According to DFT-HSE06, LaTiSbO6 (P312) has a calculated Eg of 4.68 eV. At the DFT-r2SCAN level, LaNi₂Zn (R-3m) shows a modulus of rigidity (G) of 37 GPa and a modulus of elasticity in tension of 98 GPa. At the r2SCAN+rVV10 level, VS (Pmmn) shows a volume per atom of 15.7 A^3/atom. When VS (P63/mmc) is measured, the volume is 14.21 Å³/atom (diffraction). At the DFT-HSE06 level, Na₂As₂Se₃S (P1) shows a calculated smallest direct band-gap energy Eg,dir of 1.91 eV. According to r2SCAN+rVV10, Cs2AgHgF6 (I4/mmm) has a volume per atom of 18.4 A^3/atom. At the DFT-r2SCAN level, KCr₃O₈ (C2/m) shows a calculated Eg of 1.49 eV. According to PBEsol, harmonic, K₂TlAg₃S₃ (Cmcm) has a lowest Γ-point optical phonon frequency (PBEsol, negative if imaginary) of 18 cm⁻¹, an ω_max(Γ) (PBEsol, no NAC) of 340 cm⁻¹, a minimum phonon wavenumber over wave vectors that double the unit cell (DFT-PBEsol, negative when imaginary) of 10 cm⁻¹, a most negative imaginary-mode wavenumber calculated with the PBEsol functional (0 if none) of 0 cm⁻¹, a maximum lattice vibrational frequency at the PBEsol level of 354 cm⁻¹ and an average phonon frequency (PBEsol) of 129 cm⁻¹. At the DFT-PBEsol level, NiBi₂ (Pbcm) shows a volume per atom of 23.3 A^3/atom.